Task: estimate the SevenNet-l3i5 (machine-learned potential) result for Sb3Se2 (R-3m) (remark: without LO-TO splitting).
Answer: highest optical phonon frequency at Γ 163 cm-1

Q: What does PET-OMAD-S (machine-learned potential) give for ordered Mg0.25Hg0.75S0.75Se0.25 (R3m)?
A: The polycrystalline shear modulus in the Voigt-Reuss-Hill approximation is 14.95 GPa, the polycrystalline Young's modulus (Hill) is 41.12 GPa, the c11 is 79.87 GPa, the c12 is 44.99 GPa, the c13 is 39.18 GPa and the c33 is 86.22 GPa.

Task: estimate the PET-OMat-S (machine-learned potential) result for Ti3Pt3Ge2Si (P3m1).
Answer: average volume per atom 18 Å³/atom

Task: estimate the DFT (r2SCAN) result for RbLiCdO2 (C2/m) (+2% biaxial strain in the (001) plane).
Answer: unit-cell edge length a 11.72 Å, cell length b 3.686 Å, c lattice constant 7.850 Å, density ρ 4.735 g cm⁻³, average nearest-neighbor distance 2.222 Å and shortest bond length from Li to its first coordination sphere 2.013 Å

Task: estimate the DFT-PBEsol result for Sr3AsP (Pmmn).
Answer: electron band mass 0.18 m₀

Q: What does hybrid DFT (HSE06) give for FrRbK2OBr2 (I4mm) (on the lattice of FrRbK2OI2)?
A: The theoretical E_gap is 2.1 eV.

Task: estimate the PET-OMAD-S (machine-learned potential) result for PtAl4Si (R-3m).
Answer: lowest optical-branch frequency at the BZ center (negative for an imaginary mode) 87.22 cm-1

Q: What does hybrid DFT (HSE06) give for Mg2ZrGeN4 (Pmn21)?
A: The theoretical Eg (direct) is 4.210 eV.

Q: What does SevenNet-0 (machine-learned potential) give for BaPAs (P21/m)?
A: The formation energy per atom is -0.8 eV atom⁻¹.

Task: estimate the DFT-PBEsol result for γ-TiAl (P4/mmm).
Answer: basal-plane ρλ 8.087 10⁻¹⁶ Ω m² and bulk resistivity × MFP, c direction 10.15 10⁻¹⁶ Ω m²

Q: What does rev-vdW-DF2 give for ordered MgNi2As0.5P1.5 (Amm2) (+3.6% shear strain between [100] and [001])?
A: The theoretical E_gap is 0.0 eV.

Task: estimate the hybrid DFT (HSE06) result for Mg2Ti2Au2AgZn (P-4m2).
Answer: average volume per atom 17 Å³/atom

Task: estimate the DFT-PBEsol result for BaSrMg4Ag6 (P6/mmm).
Answer: average volume per atom 23 Å³/atom

Task: estimate the HISS result for Nb2Au (P-1).
Answer: average volume per atom 18 Å³/atom

Q: What does DD-RSH-CAM give for ScTaO4 (C2/c) (on the lattice of LuTaO4)?
A: The theoretical Eg (direct) is 6.627 eV.

Q: What does DFT (LDA) give for CdS (R3m)?
A: The average volume per atom is 24 Å³/atom.
In the lab, CdS (F-43m) shows a volume of 24.81 Å³/atom (diffraction).

Task: estimate the r2SCAN+D3(BJ) result for ordered Hf0.2Ti0.8S0.8Se1.2 (P3m1) (-2.4% uniaxial strain along [1-100]).
Answer: lowest optical-branch frequency at the BZ center (negative for an imaginary mode) 15.25 cm-1

Task: estimate the DFT (r2SCAN) result for Mo3Rh5 (Amm2).
Answer: unit-cell edge length a 4.370 Å, cell length b 5.454 Å, c lattice constant 9.561 Å, density ρ 11.70 g cm⁻³ and average nearest-neighbor distance 2.691 Å

Q: What does DFT (LDA) give for MnAl2Pd9 (P-3m1)?
A: The net magnetic moment μ is 0.3 Bohr magnetons per atom.

Task: estimate the PET-OMAD-S (machine-learned potential) result for ordered Na0.5Li1.5BeS2 (Cm) (at 4 GPa).
Answer: lowest optical-branch frequency at the BZ center (negative for an imaginary mode) 137.9 cm-1

Q: What does DFT-PBEsol give for Mg3Cd3Se2Te4 (P3m1) (+0.5% biaxial strain in the (0001) plane) (remark: doubtful)?
A: The average high-frequency dielectric constant is 6.789 and the isotropically averaged refractive index n(λ → ∞) is 2.606.

Task: estimate the r2SCAN+rVV10 result for CoPtCu2 (C2/m).
Answer: net magnetic moment μ 0.5 Bohr magnetons per atom

Q: What does hybrid DFT (HSE06) give for HgScAu2Si2 (P-6m2) (remark: without LO-TO splitting)?
A: The highest optical phonon frequency at Γ is 327 cm-1.

Q: What does DFT-PBEsol give for LiCa4B3N6 (Im-3m)?
A: The lowest optical-branch frequency at the BZ center (negative for an imaginary mode) is 137.8 cm-1.